DFT results

Task: estimate the BLYP result for hexagonal perovskite Ba₅Ta₄O₁₅.
Answer: total (electronic + ionic) dielectric constant 85.0
Experimentally, it has a static permittivity of 28 (ceramic, at 5.55 GHz).

Task: estimate the r2SCANh result for rocksalt SrSe.
Answer: total (electronic + ionic) dielectric constant 10.2
As measured, it has a static permittivity of 8.5.

Task: estimate the r2SCAN+D3, with HSE06's ε∞ result for orthoferrite TbFeO₃.
Answer: total (electronic + ionic) dielectric constant 27.3
In experiments on it, the static permittivity is 22.6 (orthorhombic perovskite, single crystal, along b, 300 K, infrared reflectivity fit).

Task: estimate the revPBE+D3 result for chalcopyrite AgGaS2 in I-42d.
Answer: total (electronic + ionic) dielectric constant 9.6
When it is measured, the static permittivity is 8.37 (chalcopyrite).